Computed values

We ran DD-RSH-CAM on Al3 B1 N4 [Cm] and found that its calculated excess of the least direct gap over the band gap by DD-RSH-CAM is 0.00 eV. When Co12 Na2 Si7 [P-6] is calculated with r2SCAN+DMFT at 600 K with a fixed double counting (remark: with mostly assumed scattering), the paramagnet's electronic thermal conductivity at 600 K by DMFT is 8.3 W/(m K). When Co8 Nb1 Zr3 [R3m] is calculated with r2SCAN+DMFT at 600 K with a fixed double counting (remark: with mostly assumed scattering), the paramagnet's electronic thermal conductivity at 600 K by DMFT is 22.6 W/(m K). When Cd1 Ge2 Mg1 P4 [I-4] (temperature: 600, bands: hse06, doping: 19) is calculated with Boltzmann transport with scattering in proportion to the density of states (r2SCAN's bands fitted to HSE06's, with spin-orbit coupling), the Seebeck coefficient with 10¹⁹ electrons per cm³ at 600 K, with scattering in proportion to the density of states is -318 μV/K and the Seebeck coefficient with 10¹⁹ holes per cm³ at 600 K, with scattering in proportion to the density of states is 262 μV/K. When Mg2 O8 Sn3 [P4_332] is calculated with HSE06 hybrid DFT, the calculated band gap is 4.22 eV. When pyrochlore Dy2Sn2O7 is calculated with Boltzmann equation in r2SCAN, the share of the lattice thermal conductivity that is tunnelling between modes at 300 K by the Boltzmann equation in r2SCAN is 14.53 %, the ratio of the best direction's lattice thermal conductivity to the worst's at 300 K by the Boltzmann equation in r2SCAN is 1.00, the lattice thermal conductivity in its worst direction at 300 K by the Boltzmann equation in r2SCAN is 3.45 W/(m K), the mean width of the phonons, as a share of their frequency, in r2SCAN at 300 K is 3.7 % and the mean lattice thermal conductivity in r2SCAN at 300 K is 3.45 W/(m K). When Hg3SeS2 [Imm2] is calculated with r2SCAN meta-GGA, the shear modulus is 14 GPa and the Young's modulus is 39 GPa. When ordered In1.5Ga0.5O3 [R-3] is calculated with Boltzmann equation in r2SCAN, the share of the lattice thermal conductivity that is tunnelling between modes at 300 K by the Boltzmann equation in r2SCAN is 5.28 %, the ratio of the best direction's lattice thermal conductivity to the worst's at 300 K by the Boltzmann equation in r2SCAN is 1.19, the lattice thermal conductivity in its worst direction at 300 K by the Boltzmann equation in r2SCAN is 10.46 W/(m K), the mean width of the phonons, as a share of their frequency, at 300 K by the Boltzmann equation in r2SCAN is 1.96 % and the mean lattice thermal conductivity in r2SCAN at 300 K is 11.78 W/(m K). We ran DD-r2SCANH with spin-orbit coupling on Ba2 Cl1 P1 [R-3m] and found that its calculated band gap is 2.43 eV. We ran HSE06 hybrid DFT on La2 Se4 Sr1 [I-42d] and found that its calculated band gap is 2.65 eV. We ran r2SCAN meta-GGA on Cu2 Rh3 Sb1 [P-62m] and found that its shear modulus is 80 GPa and its Young's modulus is 213 GPa. When the (011) surface plane of B2 Co1 Mo2 [Immm] (no spin) is calculated with r2SCAN meta-GGA, the surface energy is 3.77 J/m². We ran r2SCAN+rVV10 on ordered Mg0.25Zn0.75O [Cm] and found that its calculated band gap is 1.77 eV. Measurements on Mg0.25Zn0.75O (alloy, wurtzite, P63mc) find a band gap of 3.8 eV (film, 300 K, optical absorption). We ran r2SCAN+rVV10 on the (010) surface plane of Cs1 Dy1 Te3 Zn1 [Cmcm] and found that its surface energy is 0.31 J/m². We ran r2SCAN meta-GGA on N4 Sc3 Ta1 [P2/c] and found that its shear modulus is 182 GPa and its Young's modulus is 438 GPa. We ran phonons alone in r2SCAN, at 300 K on Zr4NiGe [I422] and found that its mean free path of electrons at 300 K in r2SCAN, with any correction for spin-orbit coupling is 1.9 nm and its phonon-limited resistivity at 300 K is 92.64 μΩ cm. We ran r2SCAN+rVV10 on B1 Nb1 Ta1 [Cmcm] and found that its density is 11.68 g/cm³, its energy above competing phases is 46 meV/atom, its cohesive energy is 7.71 eV/atom and its states at Fermi level is 0.55 per eV per atom. When roquesite (CuInS2) is calculated with an optimally tuned hybrid with spin-orbit coupling, the calculated band gap is 1.26 eV. When it is measured, the band gap is 1.53 eV (chalcopyrite, 300 K). When infinite-layer BaCuO2 is calculated with r2SCAN meta-GGA, the volume is 15.1 Å³ per atom. We ran r2SCAN meta-GGA on alpha-La2W2O9 and found that its density is 7.47 g/cm³, its energy above competing phases is -24 meV/atom and its cohesive energy is 6.83 eV/atom. We ran r2SCAN+rVV10 on Ca1 Ga1 P1 [Pnma] and found that its bulk modulus is 60 GPa. We ran r2SCAN meta-GGA on Cd1 Mg6 O8 Zn1 [P4/mmm] and found that its lattice thermal conductivity along a at 300 K by the Boltzmann equation in r2SCAN is 11.66 W/(m K), its lattice thermal conductivity along b at 300 K by the Boltzmann equation in r2SCAN is 11.66 W/(m K), its lattice thermal conductivity along c at 300 K by the Boltzmann equation in r2SCAN is 10.71 W/(m K), its free path beyond which half of the heat is carried at 300 K by the Boltzmann equation in r2SCAN is 63.3 nm, its mean lattice thermal conductivity with one isotope of each element at 300 K by the Boltzmann equation in r2SCAN is 11.58 W/(m K) and its share of the heat-carrying phonons' scattering that is by four-phonon collisions at 300 K by the Boltzmann equation in r2SCAN is 7.4 %. We ran Boltzmann equation in r2SCAN on orthorhombic CaGe2O5 and found that its share of the lattice thermal conductivity that is tunnelling between modes at 300 K by the Boltzmann equation in r2SCAN is 5.78 %, its ratio of the best direction's lattice thermal conductivity to the worst's at 300 K by the Boltzmann equation in r2SCAN is 1.55, its lattice thermal conductivity in its worst direction at 300 K by the Boltzmann equation in r2SCAN is 7.74 W/(m K), its mean width of the phonons, as a share of their frequency, in r2SCAN at 300 K is 1.3 % and its mean lattice thermal conductivity at 300 K by the Boltzmann equation in r2SCAN is 10.42 W/(m K). When Ag1 Ge1 In1 Se4 [I-4] is calculated with HSE06 hybrid DFT, the calculated least direct gap is 1.86 eV.